Q: What does r²SCAN shifted to the HSE06 gap give for thallium samarium tungsten oxide (TlSmW2O8) (No. 15)?
A: The static index of refraction (electronic only) is 2.21, the electronic part of the relative permittivity (εel) is 4.89, the RI at 589 nm is 2.28, the long-wavelength birefringence is 0.063, the birefringence (λ = 589 nm) is 0.068 and the Abbe number (νd) is 25.

Q: What does r²SCAN give for bismuth scandium fluoride (BiScF6) (No. 148)?
A: The abs(CQ) for Sc is 1.52 MHz, the highest nuclear quadrupole resonance frequency of scandium is 0.326 MHz, the Vzz at the F nucleus is 6.85 ×10²¹ V/m² and the F-site field-gradient asymmetry parameter is 0.14.

Task: estimate the r²SCAN result for lanthanum rhodium arsenide (La4Rh7As6) (No. 229).
Answer: abs(CQ) for As 61.2 MHz and highest nuclear quadrupole resonance frequency of arsenic 30.6 MHz

Task: estimate the r²SCAN result for molybdenum cobalt germanide (MoCoGe) (No. 62).
Answer: bulk resistivity times mean free path along the axis where the product is largest 30.0 ×10⁻¹⁶ Ω m² and spin polarisation of the current 15 %

Task: estimate the r²SCAN shifted to the HSE06 gap result for beta-AgVO3 (Cm).
Answer: refractive index n along [010] at λ = 589 nm 2.51, refractive index n for 589 nm light polarised at 7° to the c axis 2.63 and refractive index (589 nm, nearly ⊥ bc plane) 2.76

Task: estimate the r²SCAN result for cesium copper bromide (CsCu2Br3) (No. 63).
Answer: r²SCAN bandgap excluding SOC 1.93 eV
When it is measured, the optical gap is 3.89 eV (powder, photoluminescence excitation peak at room temperature).

Q: What does r²SCAN+rVV10 give for potassium lead rhodium bromide (KPbRhBr6) (No. 163)?
A: The shortest Rh–Br bond length is 2.50 angstrom, the shortest Pb–Br bond length is 3.03 angstrom and the shortest K–Br bond length is 3.21 angstrom.

Q: What does r²SCAN+rVV10 give for the 237Np Mössbauer spectrum of LiTl3Np2Te6 (C2/m)?
A: The isomer shift at Np nuclei (NpAl2 standard) is 4 mm/s.

Q: What does r²SCAN give for strontium platinum hafnium oxide (Sr2PtHfO6) (No. 225)?
A: The enthalpy of formation is -2.7 eV/atom.

Task: estimate the r²SCAN result for the 193Ir Mössbauer spectrum of yttrium iridium silicide (Y3Ir2Si) (No. 62).
Answer: average isomer shift relative to Ir metal 1.93 mm/s

Task: estimate the r²SCAN result for BaPt2In intermetallic (No. 194).
Answer: reflectivity for light of wavelength 450 nm 38 %, reflectivity for light of wavelength 550 nm 52 %, reflectivity for light of wavelength 633 nm 52 % and reflectivity for light of wavelength 650 nm 52 %

Task: estimate the r²SCAN result for strontium scandium platinum arsenide (Sr2ScPt3As4) (No. 115).
Answer: C11 149 GPa, C12 67.3 GPa, C13 74.7 GPa, C33 141 GPa, C44 35.0 GPa and C66 30.2 GPa

Task: estimate the r²SCAN result for Ti5Sb3P (P63/mcm).
Answer: spectral width of the hyperbolic regime 0.00 eV and mean interband ε″ (800–2500 nm) 42

Q: What does r²SCAN+rVV10 give for C16H8Cl2CuN2O4 (No. 4)?
A: The magnetization is 0.033 T.

Task: estimate the r²SCAN+rVV10 result for K4RhSbCl12 (No. 123).
Answer: mean atomic volume 26 Å³ per atom

Task: estimate the r²SCAN result for La2MgPd intermetallic (No. 123).
Answer: enthalpy of formation -0.4 eV/atom